Calculated properties

formula & space group & system & experiment & functional & remark & highest Γ-point phonon frequency [cm-1] \\
\hline
Co$_2$ZnGe$_2$ & P-3m1 & - & - & r2SCAN & without LO-TO splitting & 298 \\
wurtzite ZnTe & - & (11-20) plane strained biaxially by +1% & unstrained ZnTe (zinc blende, F-43m): highest zone-centre phonon 177 cm⁻¹ (single crystal, 300 K, off-resonance Raman) & HSE06 & without LO-TO splitting & 173 \\
Mg$_3$Zn$_3$S$_2$Se$_4$ & Cm & +1% uniaxial strain parallel to [010] & - & PBEsol & without LO-TO splitting & 341 \\
Zn7S4TeSe2 & Cm & - & - & Stillinger-Weber (force field) & without LO-TO splitting & 445 \\
Fe$_2$Co & P-3m1 & (0001) plane strained biaxially by -3% & - & PBEsol & without LO-TO splitting & 323 \\
Li3NbO4 & I4/mmm & +0.75% biaxial strain in the (110) plane & - & PBEsol & without LO-TO splitting & 681 \\
Pt$_2$AgAu & P2/m & (001) plane strained biaxially by +2% & - & r2SCAN & without LO-TO splitting & 184 \\
BaSrPCl & R3m & - & - & PBEsol & without LO-TO splitting & 234 \\
CsNdO$_2$ & R-3m & - & - & r2SCAN & without LO-TO splitting & 432 \\
In4GaN2Sb3 & R3m & - & - & r2SCAN & without LO-TO splitting & 515 \\
AgAlSe$_2$ & P3m1 & +0.5% uniaxial strain parallel to [1-100] & - & PBEsol & without LO-TO splitting & 359 \\
Fe3Ni2 & C2/m & - & - & PBEsol & without LO-TO splitting & 303 \\